Calculated properties

Compound, Symmetry, Functional, Result, measured
CrTiCl2F4, C2/c, r2SCAN+U, ρ_calc 2.58 g/cm^3; energy above the convex hull of competing phases 39 meV per atom, -
PX-phase PbTiO3, -, r2SCAN+rVV10, shear modulus 46 GPa; Young's modulus of elasticity 114 GPa, PbTiO3 (P4mm): Young's modulus = 81 GPa (298 K)
GdZr2Ir3Sb3, Imm2, DFT-r2SCAN, ρ_calc 10.75 g/cm^3; energy above the convex hull of competing phases 48 meV per atom; crystal binding energy relative to isolated atoms 5.95 eV per atom; DOS(EF) 0.64 per eV per atom, -
CsCuCo2O6, P-1, DFT-r2SCAN, atomic volume 15 Å³ per atom, -
Fe2V4O13, P-1, r2SCAN+U, E_f -2.1 eV per atom, -
Ni(VO)2(PO4)2, P21/c, r2SCAN+U, ρ_calc 3.77 g/cm^3; energy above the convex hull of competing phases -28 meV per atom, -
BeHfF6, Fm-3m, PBE0, atomic volume 13 Å³ per atom, -
Na3BiO4, P2/c, DFT-HSE06, theoretical band-gap energy 2.7 eV, "band gap = 2.61 eV (monoclinic, powder)"
ScMn2H4, I41/a, DFT-r2SCAN, magnetic moment per atom 0.0 μB/atom, -
Na3TlBr4, Pm-3m, r2SCAN+rVV10, theoretical lowest direct bandgap 2.37 eV, -
Sc3Co2Ge3, Cmcm, DFT-PBE, magnetic moment per atom 0.0 μB/atom, -
LiHF2, R-3m, DFT-r2SCAN, magnetic moment per atom 0.0 μB/atom, -
ReF7, P-1, r2SCAN+rVV10, E_f -2.3 eV per atom, -
gamma TiAl, -, DFT-r2SCAN, bulk modulus 121 GPa, "TiAl (γ, P4/mmm): bulk modulus = 110 GPa (298 K)"
SrAg4Si2, Cmmm, DFT-r2SCAN, ρ_calc 7.03 g/cm^3; energy above the convex hull of competing phases 34 meV per atom; crystal binding energy relative to isolated atoms 3.42 eV per atom; DOS(EF) 0.35 per eV per atom, -
Ca2BiNbO6, R3, r2SCAN+rVV10, atomic volume 14 Å³ per atom, -
KSr3SiCl3, Pm-3m, HSEsol, theoretical lowest direct bandgap 0.49 eV; ρ_calc 3.06 g/cm^3; energy above the convex hull of competing phases 11 meV per atom, -
La2CoVO6, P21/c, r2SCAN+U, atomic volume 12 Å³ per atom, -
CsTl4Br5, R-3m, DFT-PBE, E_f -1.0 eV per atom, -
Nb2Br7F3, C2, r2SCAN+rVV10, theoretical lowest direct bandgap 2.10 eV, -
AgFe(CO3)2, R-3, r2SCANh, atomic volume 11 Å³ per atom, -
RuP2O7, P21, r2SCAN+rVV10, atomic volume 13 Å³ per atom, -
Al2SnSiSe6, P1, r2SCAN+rVV10, magnetic moment per atom 0.0 μB/atom, -
Na3Y3I4Br8, P2/m, DFT-PBE, atomic volume 49 Å³ per atom, -